Calculated properties

1. CaTiH5 in Imma: DFT-PBEsol atomic volume 10.8 Å³ per atom
2. rutile SnO2 in #136, (100) plane strained biaxially by -3%: WC atomic volume 12.3 Å³ per atom [measured: unstrained SnO2 (P42/mnm): volume = 11.91 Å³/atom (diffraction)]